Computed values

We ran r²SCAN on CSiO4 (I41md) (-1.2% uniaxial strain along [110]) and found that its calculated band-gap energy is 5.90 eV.
We ran LDA on elemental iron (Fe) (Im-3m) and found that its V/N is 10.4 Å^3/atom. In the lab, it shows a volume of 11.73 Å³/atom (diffraction).
When SnGeSiS6 (Cc) is calculated with HSE06@PBE, the calculated band-gap energy is 2.79 eV.
When cubic spinel zinc indate (-1% uniaxial deformation along [110]) is calculated with PBEsol, the CBM effective mass is 0.18 m₀.
When AlCo2Mo (Fm-3m) is calculated with MACE-MPA-0 (machine-learned potential), the elastic modulus C11 is 236.6 GPa, the elastic modulus C12 is 239.2 GPa and the elastic modulus C44 is 88.60 GPa.
We ran PBE on Al3Cu2Ru5 (P2/m) and found that its average DOS within approximately ±0.2 eV of the Fermi level is 1.048 states/eV per atom.
We ran r2SCAN0 on In2SbAs (P-4m2) (on the lattice of Ga2SbAs) and found that its calculated smallest direct gap is 1.671 eV. Measurements on InAs0.50Sb0.50 (alloy, zinc blende, F-43m) find a band gap of 0.11 eV (film, 5 K, magneto-infrared transmission).
When ZnPd2Lu4Mg (R-3m) ((0001) biaxial strain, ε = +2.4%) is calculated with PBE, the unit-cell parameter a is 5.076 angstrom, the unit-cell edge length c is 23.89 angstrom, the density ρ is 9.367 g cm⁻³, the average nearest-neighbor distance is 2.960 angstrom, the shortest Mg–neighbor distance in the first coordination shell is 3.115 angstrom and the maximum first-shell bond length around magnesium is 3.467 angstrom.
When LiAg2Sb (Fm-3m) is calculated with PBEsol, the formation energy from the elements is -0.21 eV per atom.
When 10H-zinc monosulfide (P6_3mc) ([0001] axis strained by +2.4%, remaining dimensions unchanged) is calculated with r²SCAN, the calculated band-gap energy is 2.42 eV. Experiment gives unstrained ZnS (zincblende, F-43m) a band gap of 3.54 eV (300 K, direct).
When GeSiC2 (P3m1) ((0001) biaxial strain, ε = -1%) is calculated with WC, the calculated smallest direct gap is 3.036 eV.
When MgSn2Cd2S5 (Imm2) (+1.6% biaxial strain in the (010) plane) is calculated with PET-OMat-S (machine-learned potential), the V/N is 22.5 Å^3/atom.
We ran PET-OMAD-S+D3(BJ) (machine-learned potential) on GeSi2O6 (C222) (+1.5% uniaxial deformation along [001]) and found that its energy difference ΔE with respect to the unstrained lattice is 0.753 meV/atom and its longitudinal stress in uniaxial tension (+) or compression (−) is 1.123 GPa.
When corundum-type Ta2Mg4O9 ((11-20) biaxial strain, ε = +2.4%) is calculated with PBEsol, the V/N is 11.1 Å^3/atom. Experiment gives unstrained Ta2Mg4O9 (P-3c1) a volume of 10.82 Å³/atom (diffraction).
We ran PBEsol on cadmium germanium diphosphide (CdGeP2) (R3m) ((0001) biaxial strain, ε = -3%) and found that its average DOS within approximately ±0.2 eV of the Fermi level is 0.284 states/eV per atom, its energy difference ΔE with respect to the unstrained lattice is 15.37 meV/atom and its mean in-plane normal stress in the tension-positive convention is -3.622 GPa.
When PdCo3B2 (Fmm2) (+3% uniaxial deformation along [001]) is calculated with PBEsol, the V/N is 9.3 Å^3/atom.
We ran PBE on AlGa3V5 (P6_3/mcm) and found that its formation energy from the elements is -0.16 eV per atom.
We ran PET-MAD-S 1.6 (machine-learned potential) on vacancy-ordered double perovskite rubidium hexachlorotellurate(IV) (Fm-3m) and found that its V/N is 30.4 Å^3/atom. When it is measured, the volume is 29.77 Å³/atom (diffraction).
We ran PBE+D3(BJ) on Mo2SSe2Te (P3m1) (+0.75% biaxial strain in the (0001) plane) and found that its unit-cell parameter a is 3.323 angstrom, its unit-cell edge length c is 12.75 angstrom, its density ρ is 6.939 g cm⁻³, its average nearest-neighbor distance is 2.526 angstrom, its shortest S–neighbor distance in the first coordination shell is 2.419 angstrom and its maximum first-shell bond length around sulfur is 2.419 angstrom.
We ran SevenNet-l3i5 (machine-learned potential) on Ni3SSe2 (P3m1) (remark: without LO-TO splitting) and found that its highest Γ-point phonon frequency is 358 cm-1.
When WHf4Si5 (R-3m) (pressurized to 3 GPa) is calculated with r²SCAN, the average DOS within approximately ±0.2 eV of the Fermi level is 0.213 states/eV per atom.
When PbHfSr2O6 (P4/mmm) is calculated with HSE06@PBE, the calculated band-gap energy is 1.67 eV.
When Au3CsPCl (P3m1) is calculated with PET-MAD-S 1.6+D3(BJ) (machine-learned potential) (remark: doubtful: it relaxed to a cell whose proportions differ from the given one's by over 8%), the elastic modulus C44 is 11.18 GPa.
When GeBi3SbTe7 (P3m1) (-3% biaxial strain in the (0001) plane) is calculated with rev-vdW-DF2, the energy difference ΔE with respect to the unstrained lattice is 12.95 meV/atom and the mean in-plane normal stress in the tension-positive convention is -2.144 GPa.
We ran LDA on Pb4SSeTe2 (R3m) and found that its V/N is 29.1 Å^3/atom.
When Mg4SSe2Te (Pm) is calculated with PBEsol, the formation energy from the elements is -1.16 eV per atom.
When MoMgPb2O6 (C2/m) is calculated with LAK (remark: doubtful: it includes the strain energy of another functional's geometry), the formation energy from the elements is -2.09 eV per atom.
We ran rVV10 on WSTe (P-6m2) and found that its calculated band-gap energy is 0.00 eV.
We ran SevenNet-l3i5 (machine-learned potential) on AlGaIn2N4 (P-4m2) and found that its lowest zone-center optical phonon frequency (negative if imaginary) is 96.74 cm-1.
When Ca3Ga8 (Immm) is calculated with r²SCAN, the unit-cell parameter a is 4.266 angstrom, the unit-cell parameter b is 4.295 angstrom, the unit-cell edge length c is 25.49 angstrom, the density ρ is 4.821 g cm⁻³, the average nearest-neighbor distance is 2.690 angstrom and the shortest Ca–neighbor distance in the first coordination shell is 3.230 angstrom.
We ran PBE on LuGe2TaO6 (Fm-3m) (remark: doubtful: it includes the strain energy of another functional's geometry) and found that its formation energy from the elements is -1.88 eV per atom.
We ran PBE on Ga2Mn2Ge (P-4c2) and found that its largest single-site spin moment (m_max) is 2.610 μB.